Computed values

| Formula | Symmetry | Case | experiment | Functional | V/N [Å^3/atom] |
|---|---|---|---|---|---|
| AlGa3NP3 | R3m | - | - | GFN1-xTB (tight binding) | 19.8 |
| MoPI | P-6m2 | - | - | PBE+D3(BJ) | 19.9 |
| CdMgS4Zn2 | P3m1 | -0.75% uniaxial strain along [11-20] | - | PBE+D3(BJ)+U | 21.0 |
| In2GaN2As | Imm2 | - | - | PBE+D3(BJ) | 17.9 |
| BiInNi2 | P4mm | at 16 GPa | - | PBEsol | 15.4 |
| Al7Rh3V2Y2 | Cmcm | - | - | PBE | 16.7 |
| AgNi | R-3m | +1.5% uniaxial strain along [0001] | - | EAM (force field) | 14.6 |
| SnNbS2Se2 | P3m1 | - | - | optB88-vdW | 23.0 |
| KI | Fm-3m | at 2 GPa | KI (Fm-3m) at ambient pressure: volume = 44.09 Å³/atom (diffraction) | SCAN | 39.3 |
| Pb3HfTi2O9 | Cmmm | - | - | r2SCAN | 12.9 |
| Fe9Co7 | Pm-3m | -0.8% uniaxial strain along [110] | - | PBE | 11.5 |
| MgP2O6 | P42/mnm | - | - | PBE | 8.4 |
| ordered Ta0.25Nb0.75P | P1 | P1 order with 44% unlike pairs | - | PBE | 15.9 |
| Pb4C3Ge | P-4m2 | -1.5% biaxial strain in the (001) plane | - | PBEsol | 21.2 |
| CrN | I4/mmm | -2.4% biaxial strain in the (100) plane | unstrained CrN (Fm-3m): volume = 8.92 Å³/atom (diffraction) | MACE-MPA-0 (machine-learned potential) | 8.5 |
| NbSe8V3 | C2/m | - | - | PBEsol | 19.1 |
| AlB2P3 | Cmcm | - | - | rev-vdW-DF2 | 17.9 |
| Ba2Cu2PSb | P-6m2 | +3% biaxial strain in the (0001) plane | - | PBEsol | 26.3 |
| ordered Ge0.5Si0.5C | P-6m2 | at 2 GPa | - | MACE-MPA-0+D3(BJ) (machine-learned potential) | 13.3 |
| Sn2SSe | Pmm2 | +1% biaxial strain in the (001) plane | - | r2SCAN+SOC | 26.6 |
| NiPtSi2 | Pmn2_1 | -1.6% biaxial strain in the (001) plane | - | PET-OMat-S (machine-learned potential) | 13.6 |
| AgAu3 | Pmmn | - | - | PBEsol | 16.9 |
| AlCsF6Mn | Imma | - | - | PBE+U | 15.9 |
| AgAuSn3 | C2 | - | - | r2SCAN | 23.8 |